Computed values

Task: estimate the r2SCAN+rVV10 result for Cd3Zn5Br16 (C2).
Answer: bulk modulus K 13 GPa

Task: estimate the DFT-PBEsol result for rhombohedral NaSc3S4 (R-3m, no. 166).
Answer: bulk modulus K 75 GPa

Q: What does DFT-r2SCAN give for orthorhombic Zr2O (Pnnm, no. 58)?
A: The formation energy is -1.96 eV atom⁻¹.

Measurements on In3AlP4 (alloy, P63mc) find a band gap of 2.05 eV (nanostructure, 300 K, cathodoluminescence).
Task: estimate the B3LYP result for In3AlP4 (P-43m).
Answer: calculated energy gap 1.98 eV

Q: What does DFT-r2SCAN give for tetragonal ZnGe3Si4As2 (I-4m2, no. 119) (temperature: 300)?
A: The lattice contribution to the c-axis thermal conductivity at 300 K from Boltzmann transport theory at the r2SCAN level is 19.90 W/(m·K) and the κL(isotopically pure)/κL(natural) − 1 (r2SCAN, 300 K) is 13.3 %.

Q: What does DFT-r2SCAN give for tetragonal BaTe3O8 (P42/m, no. 84)?
A: The r2SCAN electronic dielectric constant is 4.69.

Q: What does linear response in r2SCAN give for hexagonal Nb4CAs3 (P63/mmc, no. 194) (spin-orbit: if heavy)?
A: The dimensionless e-ph coupling constant is 0.24.

Task: estimate the r2SCAN's bands fitted to HSE06's (with spin-orbit coupling) result for monoclinic Ag2ZnO2 (C2/c, no. 15).
Answer: HSE06+SOC band gap of the bands used 1.37 eV

Q: What does DFT-r2SCAN give for cubic SrPtGe (P213, no. 198)?
A: The bulk modulus K is 78 GPa.

Task: estimate the r2SCAN, from the optical spectrum result for Ti3Si2N6 (P-3m1).
Answer: intraband plasma energy ħω_p 3.23 eV

Task: estimate the DFT-r2SCAN result for the (110) face of monoclinic Hg2CdS3 (C2, no. 5) (remark: may be polar).
Answer: surface energy γ 0.30 J/m2

Task: estimate the DFT-r2SCAN result for the (310) face of tetragonal ZnSc12N13 (I4/m, no. 87).
Answer: surface energy γ 1.48 J/m2

Q: What does Boltzmann equation in r2SCAN give for tetragonal Ag2ZnSiTe4 (I-42m, no. 121) (temperature: 300)?
A: The mean κ_lat at T = 300 K obtained by solving the phonon Boltzmann equation with r2SCAN force constants is 1.41 W/(m·K), the lowest directional κL at 300 K (r2SCAN, phonon BTE) is 1.08 W/(m·K), the κL,max/κL,min at 300 K (r2SCAN, BTE) is 1.46, the mean fractional phonon linewidth at T = 300 K from r²SCAN Boltzmann transport calculations is 3.83 % and the ratio of coherence conductivity κc to total lattice thermal conductivity κL at 300 K (BTE with the r2SCAN functional) is 7.42 %.

Task: estimate the r2SCAN+rVV10, for the best-conducting or the mean polarisation result for orthorhombic Sc2ZrN3 (Immm, no. 71).
Answer: lowest plasmon energy (best-conducting or mean polarization) 2.05 eV

Q: What does DFT-r2SCAN give for trigonal Re3OsCu (P-3m1, no. 164)?
A: The formation energy is 0.05 eV atom⁻¹.

Task: estimate the Boltzmann equation in PET-MAD, on a structure that the potential relaxed and DFT didn't result for HgAl2SiSb4 (I-42m) (temperature: 300).
Answer: off-diagonal share of the lattice thermal conductivity at 300 K in an MLIP-based BTE calculation 0.93 %, four-phonon scattering fraction for heat-carrying phonons at 300 K (BTE, MLIP) 17.2 %, phonon mean free path at which the normalized cumulative κL reaches 0.5 (BTE with an MLFF, T = 300 K) 135.0 nm, BTE-calculated a-axis lattice thermal conductivity κL at T = 300 K using a machine learning potential (MLP) 6.48 W/(m·K), phononic thermal conductivity κph parallel to the crystallographic b axis at 300 K from the BTE with a machine learning potential (MLP) 6.48 W/(m·K) and κL along c at 300 K (MLIP-BTE) 5.43 W/(m·K)

Q: What does DFT-HSE06 give for monoclinic WO3 (Pc, no. 7)?
A: The total magnetic moment per atom is 0.00 μB/atom.

Q: What does DFT-r2SCAN give for the (10-12) face of hexagonal Ti4CAs3 (P63/mmc, no. 194)?
A: The electron work function is 4.10 eV.

Q: What does HSE06+D3 give for trigonal Li2Be4CN2 (P-3m1, no. 164)?
A: The calculated energy gap is 2.53 eV.

Q: What does DFT-r2SCAN give for the (210) face of cubic Li2MgGa (P-43m, no. 215)?
A: The surface energy γ is 0.92 J/m2.

Task: estimate the r2SCAN+rVV10 result for cubic CsRu(CN)3 (Fm-3m, no. 225).
Answer: calculated direct band gap 3.29 eV

Q: What does r2SCAN+D4 give for rhombohedral AlGeSe (R-3m, no. 166)?
A: The atomic volume is 24.3 Å3/atom.

Task: estimate the DFT-HSE06 result for IrPS (Pmn21).
Answer: calculated direct band gap 2.43 eV

Task: estimate the DFT-r2SCAN result for half-Heusler LiZnAs (F-43m).
Answer: shear modulus G 47 GPa and Young's modulus 112 GPa